1. C3H5N3O8 (space group Cmc21): rVV10 mean atomic volume 10.0 Å³ per atom [experiment: volume 10.48 Å³/atom (293 K, diffraction)]
2. Al2SSe2 (space group I41md): GLLB-SC calculated Eg 4.54 eV
3. Fe4Co6Pd5Pt (space group P-1): BEEF-vdW (remark: doubtful: it includes the strain energy of another functional's geometry) heat of formation 0.08 eV/atom
4. Fe6Al2O (space group Fm-3m), magnetic moments in a 120° arrangement: AM05 largest single-site spin moment (m_max) 0.918 μ_B, ΔE vs. the FM-start solution 33.17 meV per Fe atom